DFT results

HSE06 run on Sc5MnCu4 [P4/mmm] finished: calculated band gap = 0.00 eV
HSE06 run on BaBiHMg [P3m1, no. 156] finished: calculated band gap = 2.02 eV
HSE06 run on (010) Nb₂O₈TiW surface [Cmmm, no. 65], thickness t = 10.3 Å finished: calculated band gap = 0.00 eV
mBEEF run on Au₃CaMg₂ [P4/mmm, no. 123] finished: calculated band gap = 0.00 eV
r2SCAN run on Pb2SSe [Pmn21] finished: calculated band gap = 0.69 eV [experiment: PbS0.5Se0.5 (alloy, Fm-3m): band gap 0.33 eV (300 K)]
optB88-vdW run on (110) HfIr₂Mg surface [Fm3̄m, no. 225], thickness t = 11.2 Å finished: calculated band gap = 0.00 eV
N12 run on PbTe₂Zn [R3m, no. 160], free-standing 2D crystal, 2-layer finished: calculated band gap = 0.88 eV
rev-vdW-DF2 run on IrPt2S6 [C2/m] finished: calculated band gap = 0.00 eV